Calculated properties

Compound  Symmetry  Case  Method  Remark  Result  observed
SrAu2SnS4  I222  -  GGA-PBEsol  -  formation energy per atom -0.70 eV/atom  -
hexagonal PdPt  No. 187  neutral missing Pd atom, 36 atoms per supercell  GGA-PBEsol  -  density of states within about 0.4 eV of the Fermi energy 1.668 states/eV per atom  -
Co4Cu  R-3m  -  GGA-PBEsol  without LO-TO splitting  highest-frequency Γ mode without LO–TO splitting 294 cm-1  -
MgHgCdTe3  P3m1  Al substituting for Hg (site 2 of 2), 1 in 6  PBE0  doubtful  computed max. energy gap near EF 0.542 eV; total magnetic moment per cell 0.000 μ_B; highest spin magnetic moment among all atomic sites 0.000 μ_B  -
B2 nickel monoaluminide  No. 221  Ti at the Ni position, sublattice concentration 1/16  r²SCAN  -  a 2.887 Å; average distance from the impurity site to the 8 nearest atoms 2.607 Å; change in average atomic volume 2.698 %  -
D03 GaFe₃  -  -  SOGGA  -  density of states within about 0.4 eV of the Fermi energy 0.980 states/eV per atom; electron spin polarization in an energy window around EF -25.49 %; highest spin magnetic moment among all atomic sites 2.362 μ_B  ordered moment 2.5 μB (for Fe)
monoclinic FeNaGe₂O₆  No. 15  -  r²SCAN  not the ground state  highest spin magnetic moment among all atomic sites 4.047 μ_B  ordered moment 3.857 μB (for Fe, 1.5 K, neutron powder diffraction)
monoclinic Al₄Cu₄Mo₃  No. 8  neutral Al on the Mo site (site 3 of 3), 33 atoms per supercell  vdW-DF-cx  -  density of states within about 0.4 eV of the Fermi energy 0.570 states/eV per atom  -